Calculated properties

At the r2SCAN+D3(BJ) level, AlO2PSe2 [P1, triclinic] shows an average volume per atom of 20.7 Å³/atom.
According to HSE06+D3, Br2H2Si [C2/c, monoclinic] (at 6 gigapascals) has a d_max from Br to its first coordination shell of 2.211 Å and a volumetric change of -34.36 %.
At the revTPSS level, PdCu2Al3 [P4/mmm] (+1.6% biaxial strain in the (001) plane, other dimensions held) shows a density of states within about 0.2 eV of the Fermi energy of 0.256 states/eV per atom.
According to BEEF-vdW, Cl2HK [P2_1/m, monoclinic] has an effective mass of electrons of 0.51 m_0.
At the PET-OMat-S (machine-learned potential) level, Nb6Re7 [R-3m, rhombohedral] shows an average volume per atom of 17.0 Å³/atom.
According to HISS, Au3Cu [Pmmn, orthorhombic] has an average volume per atom of 16.3 Å³/atom. Experimentally, Au3Cu (Pm-3m) has a volume of 15.76 Å³/atom (diffraction).
At the SevenNet-l3i5+D3(BJ) (machine-learned potential) level, F6H8P2Ti [P-3m1, trigonal] shows an average volume per atom of 10.2 Å³/atom.
At the r2SCAN level, GaNi6Ta [P4/mmm, tetragonal] shows a calculated bandgap of 0.00 eV.
According to PET-OMat-S (machine-learned potential), Co4Fe3Ga [P4/mmm, tetragonal] (remark: without LO-TO splitting) has a highest optical phonon frequency at Γ of 294 cm^-1.
According to r2SCAN, AgIr2Mo4Pt [Pmm2, orthorhombic] (+1.5% (001) biaxial strain) has an average volume per atom of 15.4 Å³/atom.
According to HISS, Nb10Pb7 [P-31m] (-2.4% biaxial strain in the (0001) plane, other dimensions held) has a density of states within about 0.4 eV of the Fermi energy of 0.435 states/eV per atom, an E_strained − E_unstrained of 25.95 meV per atom and a mean in-plane normal stress in the tension-positive convention of -9.037 GPa.
At the LDA level, Ag2Cu4Pt [Imm2] shows a density of states within about 0.2 eV of the Fermi energy of 0.327 states/eV per atom.